Simulation summary

- gallium mononitride, slab model of the (110) surface, ≈11-Å-thick layer: MS2 calculated min. direct gap 1.779 eV
- ZnGeN2 [R3m], (11-20) surface, 6.4 Å film: HSE06 hybrid DFT calculated min. direct gap 1.713 eV [experimental value: bulk ZnGeN2 (Pna21): band gap 3.4 eV (direct)]
- sodium magnesium trifluoride [Pnma, no. 62]: HSE06@PBE calculated min. direct gap 9.330 eV
- 6H-cadmium diiodide [P-3m1, no. 164]: DFT (PBE) calculated min. direct gap 2.306 eV [experimental value: CdI2 (P63mc): smallest direct gap 3.8 eV (at an unstated temperature, by optical reflectivity, on a single crystal)]
- yttrium monoaluminate [R-3c, no. 167], (11-20) facet, 5.3 Å thick: DFT (PBEsol) (remark: doubtful: the cells may differ in a second way, such as a distortion that only some of them made, so their differences needn't come from the stated change) calculated min. direct gap 4.068 eV
- TaNbWS6 [Cm], sheet, 1 layer: r²SCAN+rVV10 calculated min. direct gap 0.405 eV
- Bi4S3Se3 [C2/m]: HSE06@PBE calculated min. direct gap 0.613 eV
- Li2ClF [P4/mmm, no. 123], (110) facet, 11.9 Å thick: HSE06@PBE (remark: doubtful: the cells may differ in a second way, such as a distortion that only some of them made, so their differences needn't come from the stated change) calculated min. direct gap 7.862 eV
- rock-salt strontium monotelluride, (110) facet, 4.8 Å thick: WC calculated min. direct gap 2.764 eV [experimental value: bulk SrTe (Fm-3m): smallest direct gap 3.6 eV (optical spectroscopy)]
- α-cristobalite germanium(IV) oxide [P41212, no. 92], (001) facet, 9.0 Å thick: PBE+D3 calculated min. direct gap 2.044 eV [experimental value: bulk GeO2 (rutile, P42/mnm): band gap 4.68 eV (10 K, optical absorption)]
- Ge3SSeTe [Cm, no. 8], (010) facet, 6.0 Å thick: HSE06 hybrid DFT calculated min. direct gap 1.483 eV
- antifluorite Li2Se [Fm-3m]: PBE0@PBE calculated min. direct gap 5.086 eV
- TiGe2O6 [C2, no. 5], (001) facet, 11.6 Å thick: HSEsol calculated min. direct gap 5.344 eV
- zirconium(IV) oxide [P42/nmc, no. 137]: revPBE calculated min. direct gap 4.226 eV [experimental value: ZrO2 (tetragonal, P42/nmc): smallest direct gap 5.87 eV (film, nanostructure, 5 nm layers in Al2O3 nanolaminate, Al2O3 absorption subtracted, optical transmission and reflection)]
- Al5P3As2 [Imm2, no. 44], (100) facet, 5.9 Å thick: r2SCAN meta-GGA calculated min. direct gap 0.792 eV
- PbSnSeTe [R3m, no. 160], (11-20) facet, 6.6 Å thick: DFT (PBE) calculated min. direct gap 0.582 eV
- CsRbTiF6 [P3m1, no. 156], (11-20) facet, 12.1 Å thick: DFT (PBE) calculated min. direct gap 4.552 eV
- layered hexagonal AlN [P63/mmc], (10-10) surface, 11.5 Å film: HSE06@PBE calculated min. direct gap 2.856 eV [experimental value: AlN (F-43m): smallest direct gap 5.93 eV (film, spectroscopic ellipsometry)]
- InGaAlP3 [Cm], (010) surface, 3.9 Å film: HSE06@PBE calculated min. direct gap 2.845 eV
- B1 magnesium monoxide: HSE06@PBE calculated min. direct gap 6.632 eV [experimental value: band gap 7.7 eV (approximate)]
- Hg2MgS2Se [I-4m2, no. 119]: HSE03 calculated min. direct gap 0.965 eV
- GaAlB2N4 [Cm, no. 8], (010) facet, 7.1 Å thick: DFT (PBEsol) calculated min. direct gap 2.072 eV
- lithium metatitanate [Immm, no. 71]: PBEsol+U calculated min. direct gap 2.714 eV
- diarsenic triselenide [C2/m, no. 12]: HSE06@PBE calculated min. direct gap 1.162 eV [experimental value: As2Se3 (phase not stated): smallest direct gap 2.2 eV (single crystal, optical absorption and photoconduction)]
- potassium bismuth disulfide [R-3m, no. 166], (11-20) facet, 6.2 Å thick: HSE06@PBE calculated min. direct gap 1.367 eV [experimental value: bulk KBiS2 (alloy, Fm-3m): band gap 1.23 eV (diffuse reflectance)]
- In3Al2P4Sb [Cm, no. 8], (010) facet, 6.2 Å thick: HSE06@PBE calculated min. direct gap 1.289 eV
- lead metaantimonate [P-31m, no. 162]: DFT (PBE) calculated min. direct gap 2.350 eV
- InGa2P2As, slab model of the (100) surface, thickness ≈ 8 Å, indices referred to the ordered cell, Sb substituted for the outermost As: HSE06@PBE calculated min. direct gap 1.909 eV
- zinc monoselenide, slab model of the (110) surface, t ≈ 10 Å, outermost Se atoms replaced with O: DFT (PBEsol) calculated min. direct gap 0.406 eV
- indium pyrosilicate [C2/m, no. 12]: GLLB-SC calculated min. direct gap 5.660 eV
- GaAlNP [P3m1], (11-20) surface, 5.2 Å film: DFT-LDA calculated min. direct gap 1.454 eV
- V2MnCoSb2 [R3m, no. 160], (11-20) facet, 8.3 Å thick: DFT-LDA (remark: doubtful: the gap is so narrow that the bands may be crossed or inverted) calculated min. direct gap 0.088 eV